Task: estimate the PBEsol result for InGaAl₂Sb₄ (Cm, no. 8).
Answer: cell parameter a 14.58 angstrom, b lattice parameter 4.406 angstrom, c-axis length 7.634 angstrom, crystallographic density D_x 4.990 g/cm^3, mean NN distance 2.667 angstrom and β (conventional cell) 100.0 deg

Q: What does PBEsol give for LaMnZn₂ (P4/mmm, no. 123)?
A: The average volume per atom is 18 Å³/atom.

Task: estimate the LDA result for Ba₃SnTa₂O₉ (P3̄m1, no. 164) (remark: doubtful).
Answer: electron effective mass 1.22 m_e

Q: What does mBJ give for CdMnS₂ (Cm, no. 8)?
A: The net magnetic moment μ is 1.2 Bohr magnetons per atom.

Q: What does GFN1-xTB (tight binding) give for a sheet of NbMoSe4?
A: The density of states N(E) averaged over approximately E_F ± 0.2 eV is 0.731 states/eV per atom.

Task: estimate the r2SCAN result for tritungsten carbide (W₃C) (Pnma, no. 62) (biaxial ε_∥ = -2.4%, (010) plane).
Answer: density of states N(E) averaged over approximately E_F ± 0.4 eV 0.421 states/eV per atom and mean biaxial stress (tension positive) -14.50 GPa

Q: What does LAK give for VPt₃Se₈ (P3̄m1, no. 164) (+2% uniaxial strain parallel to [11̄00])?
A: The net magnetic moment μ is 0.2 Bohr magnetons per atom.

Task: estimate the MACE-MPA-0 (machine-learned potential) result for Al₆N₃P₂As (P3m1, no. 156) (remark: without LO-TO splitting).
Answer: maximum zone-center phonon frequency (no LO-TO splitting) 703 cm-1

Q: What does r2SCAN give for C11b Cr₂Al?
A: The average volume per atom is 12 Å³/atom.

Q: What does MACE-MPA-0 (machine-learned potential) give for Si₃N₂P₂ (Pm, no. 6)?
A: The modulus of rigidity (Hill average) is 24.08 GPa and the VRH-averaged elastic modulus E is 63.97 GPa.

Task: estimate the r2SCAN result for chromium orthoniobate (CrNbO₄) (I4̄m2, no. 119) (biaxial ε_∥ = +3%, (001) plane).
Answer: cell parameter a 4.016 angstrom, c-axis length 9.213 angstrom, crystallographic density D_x 4.668 g/cm^3, mean NN distance 1.972 angstrom, min. Cr–1NN distance 1.992 angstrom and largest Cr–ligand distance in the first coordination shell 2.039 angstrom

Q: What does PBE give for Ge (Cmcm)?
A: The modulus of rigidity (Hill average) is 35.04 GPa, the VRH-averaged elastic modulus E is 85.94 GPa and the ΔE vs. the cubic diamond phase is 85.43 meV/atom.
Experiment gives Ge (Fd-3m) a shear modulus of 55.3 GPa and a Young's modulus of 131.1 GPa (298 K).

Q: What does r2SCAN give for SiSn (P3m1, no. 156)?
A: The average volume per atom is 27 Å³/atom.

Task: estimate the MACE-MPA-0 (machine-learned potential) result for Hg₃SiO₅ (P4/nmm, no. 129).
Answer: softest optical mode frequency at q = 0 (negative if unstable) -139.3 cm-1

Task: estimate the MACE-MPA-0 (machine-learned potential) result for elemental tantalum (Ta) (Im3̄m, no. 229).
Answer: modulus of rigidity (Hill average) 34.28 GPa, VRH-averaged elastic modulus E 97.35 GPa, c11 240.6 GPa, c12 184.0 GPa and c44 38.96 GPa
Experiment gives it a shear modulus of 69.2 GPa (bcc), a Young's modulus of 186 GPa (wire), a C11 of 267 GPa (bcc), a C12 of 157 GPa (bcc, single crystal, 300 K, adiabatic) and a C44 of 82.5 GPa (at 25 °C, by ultrasonic pulse superposition, on a single crystal).

Task: estimate the PW91 result for fcc nickel.
Answer: net magnetic moment μ 0.7 Bohr magnetons per atom
When Ni (Fm-3m) is measured, the saturation moment per atom is 0.62 μB (ground state).